Computed values

compound; space group; case; method; result; experiment
Mo1 Nb1 S6 W1; #8; -; GFN1-xTB (tight binding); average DOS within approximately ±0.4 eV of the Fermi level 0.583 states/eV per atom; -
ordered In0.25Al0.75Sb; #121; -; DFT (r2SCAN); "cell parameter a 6.268 angstrom; lattice parameter c 12.53 angstrom; density 4.609 g/cm^3; mean NN distance 2.692 angstrom; average nearest-neighbor distance around Al (CN = 4) 2.680 angstrom"; -
Ag1 Ti1; #187; -; DFT (r2SCAN); enthalpy of formation 0.04 eV per atom; Ag1 Ti1 (P4/nmm): formation enthalpy = -3.199 kJ/mol, or -0.01658 eV/atom (powder, direct synthesis calorimetry)
magnesium boron nitride (Mg3BN3); #123; -; DFT (r2SCAN); "density 2.797 g/cm^3; mean NN distance 1.751 angstrom; cell parameter a 3.085 angstrom; lattice parameter c 7.844 angstrom; first-shell ⟨d⟩ at the Mg site 2.240 angstrom"; Mg3BN3 (hexagonal, Mg3BN3(I), low-pressure phase, P63/mmc): density = 2.4 g/cm³ (calculated from lattice parameters)
Ga3 Ir2; #164; -; hybrid DFT (HSE06); "average DOS within approximately ±0.2 eV of the Fermi level 0.414 states/eV per atom; Hill shear modulus 61.21 GPa; E_Hill 165.7 GPa; C11 276.2 GPa; C12 137.4 GPa; C13 136.2 GPa"; -
Bi3 In4 Sb1; #215; -; DFT-PBEsol; "aggregate shear-wave velocity VS 1.503 km s⁻¹; Debye temperature from elastic constants 150.2 K"; -
Br4 Cr1 Rb2; #139; on the lattice of Rb2CrCl4; r²SCAN+rVV10; "average DOS within approximately ±0.2 eV of the Fermi level 0.126 states/eV per atom; degree of spin polarisation around EF 100 %; max. atomic spin moment ms 3.647 μB"; -
C11b HfPd2; -; -; DFT (r2SCAN); lowest zone-centre optic mode frequency (negative when imaginary) 133.2 cm^-1; -